Calculations on Fe3Cu (Cmcm) with EAM (force field) yield a Hill-averaged shear modulus GH of 64.20 GPa, a polycrystalline Young's modulus (Hill) of 169.2 GPa, an ω_max(Γ) of the simulation cell of 297.2 cm⁻¹, a total-energy difference E − E(ordered P63/mmc) of -58.43 meV atom⁻¹, a νH of 0.318 and a longitudinal wave velocity of the polycrystalline aggregate of 5.486 km s⁻¹. With PET-OMat-S (machine-learned potential), we obtain for Be2Cd3Se3Te2 (R3m) a Hill-averaged shear modulus GH of 17.10 GPa, a polycrystalline Young's modulus (Hill) of 45.57 GPa, an elastic modulus C11 of 62.82 GPa, an elastic modulus C12 of 31.89 GPa, an elastic modulus C13 of 31.73 GPa and an elastic modulus C33 of 101.5 GPa. With PBEsol, we obtain for Cs2PdH6 (Fm-3m) (constrained to the Rb2PdH6 lattice) a Hill-averaged shear modulus GH of 4.79 GPa, a polycrystalline Young's modulus (Hill) of 13.50 GPa, an elastic modulus C11 of 30.78 GPa, an elastic modulus C12 of 22.03 GPa and an elastic modulus C44 of 5.08 GPa. In experiments on CuAl2 (I4/mcm), the shear modulus is 41.4 GPa (4.2 K, ultrasonic pulse-echo). In experiments on CuAl2 (body-centred tetragonal, I4/mcm), the Young's modulus is 105 GPa. Calculations on CuAl2 (I4/mmm) with EAM (force field) yield a Hill-averaged shear modulus GH of 37.31 GPa, a polycrystalline Young's modulus (Hill) of 99.73 GPa, an elastic modulus C11 of 157.0 GPa, an elastic modulus C12 of 65.04 GPa, an elastic modulus C13 of 86.45 GPa and an elastic modulus C33 of 125.6 GPa. With SevenNet-l3i5+D3(BJ) (machine-learned potential), we obtain for Rb2MgCdF6 (Fm-3m) a Hill-averaged shear modulus GH of 32.72 GPa, a polycrystalline Young's modulus (Hill) of 84.14 GPa, an elastic modulus C11 of 120.3 GPa, an elastic modulus C12 of 37.95 GPa, an elastic modulus C44 of 28.04 GPa and a νH of 0.286. With PBEsol, we obtain for GaAl4N2As3 (I-4m2) a Hill-averaged shear modulus GH of 46.33 GPa, a polycrystalline Young's modulus (Hill) of 120.5 GPa, an elastic modulus C11 of 165.2 GPa, an elastic modulus C12 of 78.20 GPa, an elastic modulus C13 of 81.24 GPa and an elastic modulus C33 of 113.2 GPa. With MACE-MPA-0 (machine-learned potential), we obtain for Ta3Co3Al2 (R32) a Hill-averaged shear modulus GH of 42.60 GPa, a polycrystalline Young's modulus (Hill) of 119.5 GPa, an elastic modulus C11 of 270.8 GPa, an elastic modulus C12 of 205.1 GPa, an elastic modulus C13 of 145.4 GPa and an elastic modulus C33 of 312.2 GPa. With GFN1-xTB (tight binding), we obtain for Ge5Si3 (P-4m2) a Hill-averaged shear modulus GH of 37.58 GPa, a polycrystalline Young's modulus (Hill) of 96.87 GPa, an elastic modulus C11 of 131.2 GPa, an elastic modulus C12 of 40.03 GPa, an elastic modulus C13 of 58.17 GPa and an elastic modulus C33 of 112.5 GPa.